Computed values

DFT-LDA predicts that LiNbO3 (LN) (C2/m) has a volume of 11 Å³/atom. When LiNbO3 (R3c) is measured, the volume is 10.55 Å³/atom (diffraction). r2SCAN+D3(BJ) predicts that YCl (yttrium monochloride) (R-3m) has a volume of 28 Å³/atom. MACE-MPA-0 (machine-learned potential) gives GeSi2 (P3m1) a volume of 21 Å³/atom. PBE+D3(BJ) gives purple plague (AuAl2) (Fm-3m) (-0.8% uniaxial strain along [001]) a volume of 18 Å³/atom. Experiment gives unstrained AuAl2 (Fm-3m) a volume of 18.00 Å³/atom (diffraction).